Task: estimate the GGA-PBEsol result for Fe (I4/mmm) (-1.2% biaxial strain in the (110) plane).
Answer: magnetic moment 0.00 μB per atom
When Fe (bct, I4/mmm) is measured, the saturation moment per atom is 2.2 μB (40 K, 0.8 nm film on MgO(001), Au capped, polarised neutron reflection).

Task: estimate the GGA-PBEsol result for SrBaRhO4 (I4mm) (on the lattice of SrPbRhO4) (remark: doubtful).
Answer: magnetic moment 0.05 μB per atom

Task: estimate the GGA-PBE result for MnSe (P63/mmc) (+3.6% biaxial strain in the (11-20) plane, other dimensions held) (remark: not the ground state).
Answer: magnetic moment 2.10 μB per atom

Task: estimate the GGA-PBE result for Co3NiFe4 (Im-3m).
Answer: magnetic moment 2.12 μB per atom

Q: What does WC give for VPtSi (F-43m)?
A: The magnetic moment is 0.33 μB per atom.

Q: What does GGA-PBEsol give for tetrataenite (NiFe) (+1.5% uniaxial strain along [001])?
A: The magnetic moment is 1.64 μB per atom.
Experimentally, unstrained Fe0.5Ni0.5 (alloy, Fm-3m) has a saturation moment per atom of 1.69 μB (experimental value quoted from Swartzendruber et al.).

Q: What does r²SCAN give for RbPdFeF5 (Imma)?
A: The magnetic moment is 0.00 μB per atom.

Task: estimate the GGA-PBE result for L12 MnNi3 (Pm-3m).
Answer: magnetic moment 1.18 μB per atom
Experimentally, it has a saturation moment per atom of 1.02 μB (atomically ordered).